Computed values

When platinum(II) sulfide (PtS) (space group P4$_{2}$/mmc) (+3% biaxial strain parallel to (100)) is calculated with DFT (PBEsol) (remark: without LO-TO splitting), the ω$_{max}$(Γ) is 437 1/cm.
When La$_{2}$SbF$_{2}$Cl (space group P4mm) is calculated with r2SCAN meta-GGA (remark: without LO-TO splitting), the ω$_{max}$(Γ) is 285 1/cm.
Experiment gives unstrained SiC (3-layer polytype, F-43m) a highest zone-centre phonon of 795 cm⁻¹ (Raman). When 4H-silicon carbide (uniaxial strain ∥ [11$\bar{2}$0]: +1%) is calculated with Tersoff (force field) (remark: without LO-TO splitting), the ω$_{max}$(Γ) is 970 1/cm.
In experiments on BaSO4 (Pnma), the highest zone-centre phonon is 1166 cm⁻¹ (295 K, Raman spectroscopy). When BaSO4 (space group Cmcm) is calculated with DFT (PBEsol) (remark: without LO-TO splitting), the ω$_{max}$(Γ) is 1077 1/cm.
When AlB2-type yttrium diboride (+2% biaxial strain parallel to (0001)) is calculated with PET-MAD-S 1.6 (machine-learned potential) (remark: without LO-TO splitting), the ω$_{max}$(Γ) is 548 1/cm.
We ran PET-MAD-S 1.6 (machine-learned potential) on AuHgSn8 (space group C222) (remark: without LO-TO splitting) and found that its ω$_{max}$(Γ) is 130 1/cm.
When ScIn$_{3}$N$_{4}$ (space group Pm$\bar{3}$m) (-1.5% biaxial strain parallel to (001)) is calculated with DFT (PBEsol) (remark: without LO-TO splitting), the ω$_{max}$(Γ) is 525 1/cm.
When a 2D slab of SnSSe is calculated with DFT (PBE) (remark: without LO-TO splitting), the ω$_{max}$(Γ) is 322 1/cm.
We ran GFN1-xTB (tight binding) on omega-phase titanium (uniaxial strain ∥ [11$\bar{2}$0]: -0.5%) (remark: without LO-TO splitting) and found that its ω$_{max}$(Γ) is 283 1/cm.
Experimentally, CaZnF4 (scheelite, I41/a) has a highest zone-centre phonon of 474 cm⁻¹ (single crystal, 300 K, Raman scattering). We ran DFT (PBE) on CaZnF$_{4}$ (space group P4/mmm) (remark: without LO-TO splitting) and found that its ω$_{max}$(Γ) is 415 1/cm.
We ran DFT (PBE) on rubidium auride (RbAu) (space group Pm$\bar{3}$m) (remark: without LO-TO splitting) and found that its ω$_{max}$(Γ) is 60 1/cm.
We ran PET-OMat-S (machine-learned potential) on Zr$_{3}$C$_{2}$N (space group P6$_{3}$/mcm) (remark: without LO-TO splitting) and found that its ω$_{max}$(Γ) is 638 1/cm.
We ran PET-OMAD-S (machine-learned potential) on ZnAl2Se4 (space group Fd-3m) (remark: without LO-TO splitting) and found that its ω$_{max}$(Γ) is 374 1/cm.
We ran AM05 on Ge$_{2}$SnTiO$_{6}$ (space group P4/mmm) (remark: without LO-TO splitting) and found that its ω$_{max}$(Γ) is 807 1/cm.
We ran PET-OMat-S (machine-learned potential) on Cu4InBi (space group P-6m2) (remark: without LO-TO splitting) and found that its ω$_{max}$(Γ) is 168 1/cm.
When a 2D slab of ScSbSe$_{2}$Te is calculated with DFT (PBE) (remark: without LO-TO splitting), the ω$_{max}$(Γ) is 246 1/cm.
We ran r2SCAN meta-GGA on titanium nitride (TiN) (uniaxial strain ∥ [001]: +1.5%) (remark: without LO-TO splitting) and found that its ω$_{max}$(Γ) is 527 1/cm.
We ran DFT (PBEsol) on Na$_{2}$PdAs$_{2}$ (space group Cmcm) (remark: without LO-TO splitting) and found that its ω$_{max}$(Γ) is 285 1/cm.
We ran DFT (PBEsol) on BeZnSe2 (space group P3m1) (remark: without LO-TO splitting) and found that its ω$_{max}$(Γ) is 507 1/cm.
We ran PET-OMAD-S (machine-learned potential) on TaNbC2 (space group P-6) (remark: without LO-TO splitting) and found that its ω$_{max}$(Γ) is 747 1/cm.
When Mg$_{2}$GeSiO$_{6}$ (space group R3) is calculated with MACE-MPA-0 (machine-learned potential) (remark: without LO-TO splitting), the ω$_{max}$(Γ) is 712 1/cm.
When SnSi$_{3}$Ge$_{4}$ (space group P$\bar{4}$m2) is calculated with r2SCAN meta-GGA (remark: without LO-TO splitting), the ω$_{max}$(Γ) is 398 1/cm.
When Au$_{5}$Ag$_{2}$ (space group R$\bar{3}$m) is calculated with EAM (force field) (remark: without LO-TO splitting), the ω$_{max}$(Γ) is 149 1/cm.
When monoclinic aluminum niobate (-4.5% (001) biaxial strain, out-of-plane dimension fixed) is calculated with DFT (PBE) (remark: without LO-TO splitting), the ω$_{max}$(Γ) is 966 1/cm.
When lithium thiophosphate (Li$_{3}$PS$_{4}$) (space group I$\bar{4}$2m) (uniaxial strain ∥ [110]: +1%) is calculated with DFT (PBEsol) (remark: without LO-TO splitting), the ω$_{max}$(Γ) is 528 1/cm.
When WMoS2Se2 (space group P-6m2) (+2% uniaxial strain along [1-100]) is calculated with GFN1-xTB (tight binding) (remark: without LO-TO splitting), the ω$_{max}$(Γ) is 430 1/cm.
When InGaSe2 (space group R3m) is calculated with optB88-vdW (remark: without LO-TO splitting), the ω$_{max}$(Γ) is 254 1/cm.
We ran DFT (PBEsol) on HZO (HfZrO$_{4}$) (space group R$\bar{3}$m) (pressurized to 3 GPa) (remark: without LO-TO splitting) and found that its ω$_{max}$(Γ) is 598 1/cm.
When Hf$_{3}$Zr$_{2}$Se$_{10}$ (space group P$\bar{3}$m1) is calculated with MACE-MPA-0+D3(BJ) (machine-learned potential) (remark: without LO-TO splitting), the ω$_{max}$(Γ) is 231 1/cm.
As measured, ZnS (F-43m) has a highest zone-centre phonon of 277.5 cm⁻¹ (16 K, Raman scattering). When 4H-ZnS (space group P63mc) is calculated with Stillinger-Weber (force field) (remark: without LO-TO splitting), the ω$_{max}$(Γ) is 474 1/cm.
When 1T-titanium disulfide (space group P$\bar{3}$m1) (+2% biaxial strain parallel to (0001)) is calculated with r2SCAN+rVV10 (remark: without LO-TO splitting), the ω$_{max}$(Γ) is 361 1/cm.
When CdZnSSe (space group P3m1) (-0.75% biaxial strain parallel to (0001)) is calculated with PET-OMat-S (machine-learned potential) (remark: without LO-TO splitting), the ω$_{max}$(Γ) is 261 1/cm.